First-principles data

Calculations on Hf substituting for Ta in Ta (Im-3m) (1 in 32) with r2SCAN yield a lattice constant a of 3.312 Å, a mean distance from the doped site to its 8 nearest neighbours of 2.917 Å and a change in volume per atom of 0.568 %.
Calculations on ordered In<sub>0.5</sub>Al<sub>0.5</sub>P<sub>0.75</sub>As<sub>0.25</sub> (P3m1, No. 156) with HSE06 yield a lattice constant a of 4.049 Å, a lattice constant c of 13.32 Å, a density of 3.963 g/cm³, a mean distance to the nearest neighbour of 2.455 Å and a shortest distance between two atoms of 2.369 Å.
As measured, YbB2 (P6/mmm) has a = 3.25, c = 3.732 Å (hexagonal). Calculations on AlB2-type ytterbium diboride with r2SCAN yield a lattice constant a of 3.228 Å and a lattice constant c of 3.838 Å.
Measurements on CdCN2 (R-3m) find a = 3.532, c = 14.555 Å (diffraction). With HSE06, we obtain for CdCN2 (R-3m) a lattice constant a of 3.570 Å, a lattice constant c of 14.49 Å, a density of 4.748 g/cm³, a mean distance to the nearest neighbour of 1.513 Å and a shortest distance between two atoms of 1.223 Å.
With HSE06, we obtain for I-site Te (Te<sub>I</sub>) in SrH<sub>4</sub>O<sub>2</sub>I<sub>2</sub> (C2/m, No. 12) (1 in 6) a lattice constant a of 11.09 Å, a lattice constant b of 9.613 Å, a lattice constant c of 4.870 Å, a mean distance from the doped site to its 2 nearest neighbours of 2.721 Å and a change in volume per atom of 0.627 %.
With r2SCAN, we obtain for ordered InP<sub>0.5</sub>As<sub>0.5</sub> (P3m1, No. 156) a lattice constant a of 4.239 Å and a lattice constant c of 27.86 Å.
With r2SCAN, we obtain for Cd substituting for Mg in Mg2HfPd9 (P4/mmm) (1 in 4) a lattice constant a of 3.963 Å, a lattice constant c of 11.88 Å, a mean distance from the doped site to its 12 nearest neighbours of 2.820 Å and a change in volume per atom of 0.811 %.
Calculations on Mn-site Bi (Bi<sub>Mn</sub>) in Cs<sub>2</sub>MnSnTe<sub>4</sub> (P-1, No. 2) (1 in 4) with r2SCAN yield a lattice constant a of 6.999 Å, a lattice constant b of 8.496 Å, a lattice constant c of 13.62 Å, a mean distance from the doped site to its 4 nearest neighbours of 3.014 Å and a change in volume per atom of 2.851 %.